How well do first-principles methods describe SrDy2CuO5 (Pnma)?

### Volume
| source | value | notes |
|---|---|---|
| r²SCAN+U | 13.23 Å³/atom | calculated |
| r2SCAN | 13.21 Å³/atom | calculated |
| expt. | 13.41 Å³/atom | diffraction |